First-principles data

Compound, Symmetry, System, Method, Calculated band gap [eV], experiment
cubic AlP, -, uniaxially strained by +0.8% along [001], HSE06@PBE, 2.27, "unstrained AlP (F-43m): band gap = 2.45 eV (300 K, indirect)"
hcp Y, "P6₃/mmc, hexagonal", "biaxial ε_∥ = -0.75%, (112̄0) plane", PBEsol+SOC, 0.00, "unstrained Y (α, P63/mmc): band gap = 0 eV (a metal, no gap)"
zinc-blende InP, F-43m, -, HSE06, 1.49, band gap = 1.35 eV (300 K)
HgZnTe2, P3m1, -, r2SCANh, 0.97, -
Zr₂N₂S, "P3̄m1, trigonal", "biaxial ε_∥ = +1.5%, (0001) plane", PBEsol, 0.54, "Zr2N2S (P63/mmc): optical gap = 2.9 eV (film, nanostructure, 99 nm, ellipsometry)"
MgZnO₂, "P6̄m2, hexagonal", "biaxial ε_∥ = -2%, (0001) plane", HSE06@PBE, 3.22, "MgZnO2 (alloy, P63mc): band gap = 4.5 eV (film)"
cubic K₃Sb, "Fm3̄m, cubic", -, PBE, 0.87, "band gap = 1.4 eV (cubic, p-type)"
Ga₂BP₃, "P3m1, trigonal", -, GW (G0W0@PBE), 1.54, -
MgZnSe₂, "Cm, monoclinic", -, GLLB-SC, 3.31, -
GaN, -, pressure: 8 GPa, GW (G0W0@PBE), 3.41, GaN (P63mc) at ambient pressure: band gap = 3.4 eV (bulk)
BeCdSSe, "P3m1, trigonal", "biaxial ε_∥ = -2.25%, (0001) plane", PBEsol, 0.70, -
matlockite-type SrFCl, "P4/nmm, tetragonal", -, LDA, 5.55, -